Compound; Space group; System; Theory; Result; expt.
Au1 Rh1 S2; P2/c; -; r²SCAN; lowest q = 0 optical phonon frequency ν_opt (minus sign if imaginary) 56.85 cm^-1; -
Ca1 Co1 Rh1 Si1 Sn1; Imm2; -; GGA-PBEsol; ΔEf -0.61 eV atom⁻¹; -
La2 Pt3 Sn4 Zn1; P-4m2; -; r²SCAN; ΔEf -0.90 eV atom⁻¹; -
PtCuF4; Immm; +3% uniaxial strain along [100]; HSE; calculated band-gap energy 0.00 eV; -
β-trilithium tantalate; -; -; r²SCAN; calculated Eg (direct) 5.151 eV; smallest direct gap 4.85 eV (diffuse reflectance)
Eu1 La1 Ni2 O6; P4/mmm; -; MACE-MPA-0 (machine-learned potential); lowest q = 0 optical phonon frequency ν_opt (minus sign if imaginary) 11.04 cm^-1; -
Al1 Cu2 Nb1; P6_3/mmc; -; r²SCAN; cell volume per atom 14.2 Å³ per atom; -
Hg1 K2 Se2; C2/m; -; GGA-PBEsol; cell volume per atom 36.9 Å³ per atom; -